triclinic Ca₂Bi₂(PO₄)₃Cl (space group P1) | r²SCAN | bulk modulus K 63 GPa
monoclinic RbTiTe₂ (space group C2/c) | r²SCAN | bulk modulus K 13 GPa
orthorhombic Cs₂CaTe₂ (space group Ibam) | r²SCAN+rVV10 | bulk modulus K 15 GPa
KNiP2O7 (space group P21/c) | r²SCAN | bulk modulus K 64 GPa
trigonal MnGaPo₂ (space group P-3m1) | r²SCAN | bulk modulus K 16 GPa
triclinic MgSO₃·5H₂O (space group P1) | r²SCAN+rVV10 | bulk modulus K 36 GPa
cubic Al₃MoO₆ (space group Ia-3) | r²SCAN+U | bulk modulus K 195 GPa
orthorhombic ScCoB₄ (space group Pbam) | r²SCAN | bulk modulus K 235 GPa
wurtzite ZnO | r²SCAN | bulk modulus K 150 GPa [observed: bulk modulus = 139.4 GPa (wurtzite)]
Li2O (space group Fm-3m) | r²SCAN | bulk modulus K 87 GPa [observed: bulk modulus = 75 GPa (antifluorite (alpha), powder XRD under pressure)]
hexagonal Mo₂Be₁₇ (space group P6₃/mmc) | r²SCAN | bulk modulus K 150 GPa
monoclinic MgMo₂O₇ (space group C2) | r²SCAN | bulk modulus K 48 GPa
tetragonal FeRuPd₂ (space group I4/mmm) | r²SCAN | bulk modulus K 199 GPa
trigonal CrRu₃Ga₂ (space group P-3m1) | r²SCAN | bulk modulus K 221 GPa
cubic FePdAl₂ (space group Fm-3m) | r²SCAN+rVV10 | bulk modulus K 143 GPa
NiV2O5 (space group C2/c) | r²SCAN+U | bulk modulus K 145 GPa
hexagonal BaTiHO₂ | r²SCAN | bulk modulus K 111 GPa
orthorhombic TiTa₂VCr₅ (space group Imm2) | r²SCAN | bulk modulus K 236 GPa
tetragonal Ba₂Mn₂Co₄Ni₄Be₃Si₃As₄ (space group I4/mmm) | r²SCAN | bulk modulus K 104 GPa
hexagonal La₃RuPb (space group P6₃/mmc) | r²SCAN | bulk modulus K 43 GPa
LuRu2Sn (space group Fm-3m) | r²SCAN | bulk modulus K 171 GPa
tetragonal RbNaO (space group P4/nmm) | r²SCAN | bulk modulus K 40 GPa
monoclinic Co₄PdZn₅ (space group P2₁) | r²SCAN | bulk modulus K 147 GPa
cubic ordered Zr₀.₅Ti₀.₅Fe₂ (space group F-43m) | r²SCAN | bulk modulus K 142 GPa
trigonal MoCrB₄ (space group P3m1) | r²SCAN | bulk modulus K 271 GPa
TlRuO3 (space group P-31c) | r²SCAN | bulk modulus K 32 GPa
Gd3In5O12 (space group P-3m1) | r²SCAN | bulk modulus K 155 GPa
orthorhombic Bi₂Se₂S (space group Pnma) | r²SCAN+rVV10 | bulk modulus K 30 GPa
triclinic MnFeGa₂Rh₄O₁₂ (space group P1) | r²SCAN+U | bulk modulus K 231 GPa
tetragonal Fe₂O₃ (space group I4₁/amd) | r²SCAN+U | bulk modulus K 148 GPa [observed: Fe2O3 (hematite, R-3c): bulk modulus = 228 GPa (diamond-anvil XRD)]
rhombohedral MgTi₃O₆ (space group R-3) | r²SCAN+U | bulk modulus K 154 GPa
hexagonal Mg₃MoN₄ (space group P6₃mc) | r²SCAN | bulk modulus K 128 GPa